Computed values

trigonal Ag$_{2}$CuSn in P3m1, at 2 GPa; DFT (r2SCAN); change in volume: -2.403 %
epsilon-iron monosilicide, -4.5% uniaxial strain along [111]; SevenNet-0 (machine-learned potential) (remark: without LO-TO splitting); highest zone-center phonon frequency: 426 cm⁻¹ [expt.: unstrained FeSi (cubic B20, P213): highest zone-centre phonon = 436 cm⁻¹ (Raman scattering)]